First-principles data

SbS2 (C2/m), -1% biaxial strain in the (001) plane; r²SCAN+D3(BJ); d<sub>max</sub> from S to its first coordination shell: 2.709 Å; strain along the (001) plane normal: 0.496 %
germanium monoselenide (No. 59); rVV10; theoretical density: 5.171 g/cm³; average nearest-neighbor distance: 2.691 Å; a-axis length: 4.018 Å; lattice constant b: 5.780 Å; c: 4.193 Å; average Se-site bond length (3 nearest neighbors): 2.759 Å; vs measured: GeSe (orthorhombic, Pnma): density = 5.6 g/cm³ (298 K)
MnP-type iridium monosilicide; DFT (r2SCAN); electronic density of states near the Fermi level (within about 0.2 eV): 0.410 states/eV per atom
La<sub>3</sub>In<sub>2</sub> (No. 139); DFT-PBEsol; volume per atom: 30.1 Å^3/atom
CrB-type YGe; hybrid DFT (HSE06); electronic density of states near the Fermi level (within about 0.2 eV): 0.392 states/eV per atom; ⟨v<sub>F</sub>⟩: 5.751 10⁵ m/s
Pb5S2Se2Te (R3m); DFT-PBEsol; elastic modulus C<sub>33</sub>: 76.32 GPa; elastic modulus C<sub>44</sub>: 48.19 GPa; Poisson's ratio (Voigt–Reuss–Hill average): 0.264; longitudinal acoustic velocity (polycrystalline average): 3.400 km s⁻¹; S-wave velocity of the polycrystalline material: 1.926 km s⁻¹; θ<sub>D</sub> from elastic constants: 209.5 K
TiIrRhIn (No. 119), ε<sub>biax</sub> = +0.5% in the (001) plane; SCAN; electronic density of states near the Fermi level (within about 0.2 eV): 0.279 states/eV per atom; ⟨v<sub>F</sub>⟩: 6.540 10⁵ m/s
NiCu2Al (P4/mmm); hybrid DFT (HSE06) (remark: doubtful: it includes the strain energy of another functional's geometry); formation energy from the elements: -0.28 eV/atom
LiScAuGa (No. 216); GW (G0W0 from r²SCAN); computed bandgap: 0.65 eV
GaAl3SbAs3 (Pmm2); DFT (r2SCAN); average distance d<sub>avg</sub> from Sb to the 4 nearest atoms: 2.618 Å
B2Al2NP3 (C2); hybrid DFT (HSE06); computed lowest direct band-gap energy E<sub>dir</sub>: 0.865 eV; direction-averaged hole mass m<sub>h</sub> (harmonic mean): 0.324 m0
YHSeS (No. 6); MACE-MPA-0+D3(BJ) (machine-learned potential); formation energy from the elements: -1.35 eV/atom
Au<sub>2</sub>Cu<sub>2</sub>TiS<sub>4</sub> (No. 121); DFT-PBEsol; formation energy from the elements: -0.47 eV/atom
La<sub>2</sub>TiTe (No. 166); PBEsol+SOC (remark: not the ground state); electronic density of states near the Fermi level (within about 0.2 eV): 1.570 states/eV per atom; maximum site-projected spin moment: 1.250 Bohr magnetons; maximum absolute local orbital moment: 0.033 Bohr magnetons
MgTe (R-3m); HSE06+D3(BJ); computed lowest direct band-gap energy E<sub>dir</sub>: 2.888 eV; vs measured: MgTe (F-43m): band gap = 3.5 eV (quoted in the Experimental column of Table 1)
MgY2Rh (P4/mmm); optB88-vdW; formation energy from the elements: -0.51 eV/atom